LiNaTe(010) surface (space group Pnma), 4.6 Å thick film by GAM => electron affinity 2.4 eV
Al9PtMo2 (space group R3), Zn substitutional on Al (site 3 of 5), substituted fraction x = 1/36 by GGA-PBEsol => density of states within about 0.4 eV of the Fermi level 0.414 states/eV per atom
Pd3Al (space group I4/mcm) by r²SCAN+SOC => density of states within about 0.4 eV of the Fermi level 0.519 states/eV per atom
Ni3Co3Cr2S8 (space group F222) by r²SCAN (remark: doubtful) => density 4.199 g/cm³, mean distance to the nearest neighbour 2.198 Å, lattice constant a 10.37 Å, lattice constant b 10.42 Å, lattice constant c 10.44 Å, mean distance from Ni to its 4 nearest neighbours 2.220 Å
AgNa2Cl3(110) surface (space group I4/mmm), 11.1 Å thick film by LAK (remark: doubtful: it includes the strain energy of another functional's geometry) => surface energy 0.2 J/m²
PdGeTe (space group P2_13), neutral Te-on-Ge antisite, supercell size: 24 atoms, reference: pure elements by OFR2 (remark: doubtful: it includes the strain energy of another functional's geometry) => defect formation energy 0.0 eV
ZnSiO3 (space group Ibam), Co substituting for Zn, 1 in 8 by PBEsol+DMFT => largest lasting moment of a d shell in the paramagnet 2.876 μB, largest instantaneous moment of a d shell 2.898 μB
TlHgCsCl6 (space group P312) by r²SCAN => mean electron mass 1.04 electron masses
double perovskite YSr2SbO6(010) surface, 5.9 Å thick film by r²SCAN+SOC (remark: doubtful: it includes the strain energy of another functional's geometry) => surface energy 1.3 J/m²
SbBO3 (space group P-1), two-dimensional crystal, 1-layer by DFT-LDA => electron affinity 2.9 eV
TiTaIn2 (space group P4/mmm) by GGA-PBEsol => lowest optical phonon at the zone centre (negative if imaginary) 90.41 cm⁻¹
ZrS2 (space group P21/m), (100) surface, 14.4 Å film by optB88-vdW => ionization potential 6.3 eV [measured: ZrS2 (P-3m1): ionisation energy 6.9 eV (single crystal, (001) face, photoemission threshold)]
Ga2InP3 (space group C2) by PBEsol+D3(BJ) (remark: doubtful: it includes the strain energy of another functional's geometry) => energy of formation -0.3 eV per atom
Pt4V3Ta (space group Fmm2) by MS0 => density of states within about 0.4 eV of the Fermi level 0.878 states/eV per atom
BiInNa2I6 (space group R3), Hf substitutional on Bi, substituted fraction x = 1/4 by r²SCAN => theoretical widest gap near the Fermi level 1.785 eV, theoretical gap between filled and empty levels 0.000 eV
BiRbF6(11-20) surface (space group R-3), 7.8 Å thick film by HISS (remark: doubtful: it includes the strain energy of another functional's geometry) => surface energy 0.1 J/m²
ZnSc2 (space group I4/mmm) by PET-OMat-S (machine-learned potential) => volume 21 Å³ per atom
PbInHf6 (space group P-6m2) by WC (remark: doubtful: it includes the strain energy of another functional's geometry) => energy of mixing from Hf3In and Hf3Pb in the P63/mmc structure -4.054 meV/atom
BiPd12Y3 (space group P4/mmm), neutral native Y interstitial, supercell size: 32 atoms, reference: pure elements by r²SCAN (remark: doubtful) => defect formation energy 4.3 eV
Ga5Zn2Ag4 (space group C2/m) by GGA-PBEsol => bulk modulus 88 GPa
InNiRh2B (space group P2/m) by HSEsol => density of states within about 0.4 eV of the Fermi level 0.158 states/eV per atom
Co2Cu4SiGeO10 (space group Cm) by HSE (remark: doubtful) => net moment 0.4 μB per atom
MoWS3Te (space group Cm), two-dimensional crystal, 1-layer by r²SCAN+D3(BJ) (remark: doubtful) => electron affinity 4.6 eV
FeY7I12 (space group R-3), Ti substitutional on Y (6-fold site), substituted fraction x = 1/14 by r²SCAN => lattice constant a 15.58 Å, lattice constant c 10.63 Å, mean distance from the doped site to its 6 nearest neighbours 2.950 Å, change in volume per atom -1.583 %
Zn2YBaGe2(11-20) surface (space group P-3m1), 4.2 Å thick film by r²SCAN => density of states within about 0.2 eV of the Fermi level 0.845 states/eV per atom
SnCu3(10-10) surface (space group P6_3/mmc), 9.5 Å thick film by r²SCAN => surface energy 0.9 J/m²
WTa5(110) surface (space group P4/mmm), 9.2 Å thick film by DFT-LDA => work function 4.5 eV
PdCo4 (space group R-3m) by SevenNet-l3i5 (machine-learned potential) => bulk modulus 195 GPa
Ba2N(10-11) surface (space group R-3m), 6.7 Å thick film by DFT-LDA => density of states within about 0.2 eV of the Fermi level 0.538 states/eV per atom
In2FeY6 (space group P-62m), Al substitutional on In, substituted fraction x = 1/6 by r²SCAN => lattice constant a 8.585 Å, lattice constant c 3.935 Å, mean distance from the doped site to its 9 nearest neighbours 3.262 Å, change in volume per atom -0.672 %
Mn2CrCGe (space group I4/mcm), (100) surface, 10.4 Å film by HSE03 (remark: doubtful) => work function 3.6 eV
SiO2 (space group I-42d), Au substitutional on Si, substituted fraction x = 1/16 by revTPSS => net spin moment of the cell 1 μB, largest spin moment on one atom 0.243 μB